crystal	symmetry	system	experiment	theory	remark	result
tetragonal Sc₄RhIn intermetallic	P4/mmm	-	-	HSE06	-	cell volume per atom 21.4 Å3/atom
HgZn4S5	I-4m2	-	-	SCAN+rVV10	-	formation energy -0.81 eV per atom
cubic Co₂GaGe (cobalt gallium germanide)	Fm-3m	+1.5% biaxial strain in the (001) plane	-	HSE06	-	average DOS within approximately ±0.2 eV of the Fermi level 0.266 states/eV per atom; near-EF spin polarization -19.06 %; largest single-site spin moment (m_max) 1.099 μB; strain energy Es 4.671 meV per atom; direction-averaged in-plane stress σip (positive for tension) 3.966 GPa
Cs2SeF2Br4	I4/mmm	-	-	LDA	doubtful	orientationally averaged effective hole mass (harmonic average) 0.823 mₑ
triclinic Ge₄RuP₄	P1	-1.5% biaxial strain in the (001) plane	-	vdW-DF2	-	computed lowest direct band-gap energy E_dir 1.319 eV
InGa3Te3S	P3m1	+2% biaxial strain in the (0001) plane	-	PBEsol+D3(BJ)	-	computed VBM–CBM gap 0.27 eV
Al3PAs2	P3m1	+1% uniaxial strain along [1-100]	-	r2SCAN	-	a 3.992 Å; c 9.696 Å; D_calc 3.270 g cm⁻³; average nearest-neighbor distance 2.414 Å; shortest As–neighbor distance in the first coordination shell 2.442 Å; longest As–neighbour distance in the first coordination sphere 2.457 Å
cubic Mg₂NiIr intermetallic	Fm-3m	-	-	r2SCAN	-	D_calc 8.758 g cm⁻³; average nearest-neighbor distance 2.642 Å; a 6.102 Å; average Ir-site bond length (8 nearest neighbors) 2.642 Å
C15 SrPd₂	-	-	volume 19.97 Å³/atom (diffraction)	MS-PBEl	-	cell volume per atom 20.4 Å3/atom
MgAl2Se4	I-42m	-	-	LDA	-	cell volume per atom 23.9 Å3/atom
tetragonal Bi₂O₂Se (bismuth oxyselenide)	I4/mmm	+3% shear strain between [001] and [110]	-	HSE06	-	computed lowest direct band-gap energy E_dir 2.189 eV; strain energy Es 0.603 meV per atom; shearing stress 0.386 GPa
rhombohedral Ta₄W intermetallic	R-3m	-	-	SOGGA	-	cell volume per atom 17.1 Å3/atom
HgSnS	P3m1	-	-	PBEsol	without LO-TO splitting	highest-frequency Γ mode without LO–TO splitting 181 cm⁻¹
Hf2In2N	R-3m	-	-	PBEsol	-	average DOS within approximately ±0.2 eV of the Fermi level 0.381 states/eV per atom; Hill-averaged shear modulus GH 63.62 GPa; E_VRH 162.2 GPa; C11 223.3 GPa; C12 53.14 GPa; C13 75.35 GPa
orthorhombic ZrMo₃N₂ (zirconium molybdenum nitride)	Amm2	-	-	PBEsol	-	softest optical mode frequency at q = 0 (negative if unstable) -45.03 cm⁻¹
monoclinic Na₂PdO₃ (sodium palladium oxide)	C2/m	-	-	SevenNet-0 (machine-learned potential)	-	compression modulus 87 GPa
rhombohedral NaAlS₂ (sodium aluminum sulfide)	R-3m	-	-	PBEsol	-	electron effective mass 0.22 mₑ
monoclinic ordered In₀.₅Al₀.₂₅Ga₀.₂₅As₀.₅Sb₀.₅	Pm	-	-	PBEsol	-	Debye temperature from elastic wave velocities 248.9 K
trigonal SrCa₂O₃ (strontium calcium oxide)	P-3m1	at 3 GPa	-	AM05	-	computed lowest direct band-gap energy E_dir 3.631 eV
KNaBa2Br6	R3	-0.75% biaxial strain in the (0001) plane	-	PBEsol	-	softest optical mode frequency at q = 0 (negative if unstable) 37.13 cm⁻¹; orientationally averaged electronic relative permittivity εr,∞ 2.889; directionally averaged long-wavelength refractive index 1.700; Δn (ne − no) -0.007
Be2Zn4Se2TeS3	Cm	-	-	PBEsol	-	orientationally averaged electronic relative permittivity εr,∞ 6.665; directionally averaged long-wavelength refractive index 2.582
triclinic LiNbO₃ (LN)	P-1	-	LiNbO3 (R3c): density 4.64 g/cm³ (298 K)	r2SCAN	-	a 5.077 Å; unit-cell edge length b 5.168 Å; c 5.314 Å; D_calc 3.991 g cm⁻³; average nearest-neighbor distance 1.944 Å
trigonal SrRuTeO₆	P312	at 5 GPa	-	PBEsol	-	cell volume per atom 13.4 Å3/atom
tetragonal LiLa₂AuO₂Te₂	P-4m2	-	-	PBEsol	-	cell volume per atom 20.9 Å3/atom